Computed values

compound  symmetry  system  theory  volume [Å³ per atom]  observed
Pt3Au2Ga2  R-3m  -  PET-OMat-S (machine-learned potential)  17.0  -
monoclinic SbAs3Se6  P2_1/m, No. 11  -0.8% [100] uniaxial strain  rev-vdW-DF2  25.2  -
Pb2BiInS5  Cmc21  -  r2SCAN meta-GGA  25.4  -
tetragonal SrY2H8  P4/mmm, No. 123  -  r2SCAN meta-GGA  14.7  -
Pb2SnZnSe4  Pm  -  HSE06 hybrid DFT  32.0  -
SnSTe  I212121  -  MACE-MPA-0 (machine-learned potential)  34.9  -
orthorhombic In2Au4BiSb  Amm2, No. 38  -1.6% [010] uniaxial strain  PET-OMAD-S (machine-learned potential)  21.6  -
θ-Al2Cu  I4/mcm, No. 140  biaxially strained by -2.4% in the (100) plane  SevenNet-0 (machine-learned potential)  14.6  unstrained Al2Cu (I4/mcm): volume 14.96 Å³/atom (diffraction)